First-principles data

crystal; space group; system; functional; result; experimental value
rhombohedral BaSrBiSbO6; R3; -; r²SCAN; total magnetic moment per atom 0.00 Bohr magnetons per atom; -
glaserite K1.5Na0.5SO4; -; (11-20) surface; r2SCAN+rVV10; surface energy 0.49 J m⁻²; -
hexagonal YMgGa; P-62m; -; r²SCAN; "width of the hyperbolic energy window 0.00 eV; C* 4; lightness index L* 82; redness (a*) -3; CIELAB b* 3; solar absorptance of a flat surface 41 %"; -
orthorhombic Ho4GaGe3; Pmm2; -; r²SCAN; "ρ 8.79 g cm⁻³; ΔE vs. competing phases 8 meV per atom; N(E_F) 0.50 per eV per atom"; -
monoclinic Y2Mo2C3; C2/m; -; r²SCAN; "shear modulus G 106.2 GPa; Young's modulus of elasticity 262 GPa"; -
Zn3InAlSe6; R3; -; ensemble Monte Carlo (on r2SCAN's valleys corrected by HSE06); "average electron velocity over the first 50 nm at 20 kV/cm 0.76 10⁷ cm/s; electron drift velocity under an applied field of 20 kV/cm 0.915 10⁷ cm/s"; -
Li2MnSiS4; I-4; -; r²SCAN; "maximum magnetic moment on an individual atom 4.19 Bohr magnetons; saturation magnetization 0.00 T; energetic preference for ferromagnetism over the lowest-lying alternative ordering -6 meV per magnetic atom"; -
tetragonal Ag4Zn3; I4/mmm; (105) surface; r²SCAN; E_vac − E_F 4.44 eV; -
MgGa2SnAs4; I-42m; -; HSEsol; formation energy per atom -0.39 eV atom⁻¹; -
triclinic Sc2VO5; P1; -; HSE; computed minimum vertical gap between the valence and conduction bands 1.48 eV; -
cubic Sc2O3; Ia-3; -; r2SCAN0, of the electrons alone, at long wavelengths; "birefringence Δn 0.000; refractive index n 1.939"; refractive index = 1.9943 (cubic, at 589 nm)
orthorhombic Ba2In2O5; Pbca; -; r²SCAN; atomic volume 18.3 Å³/atom; Ba2In2O5 (Ima2): volume = 16.97 Å³/atom (diffraction)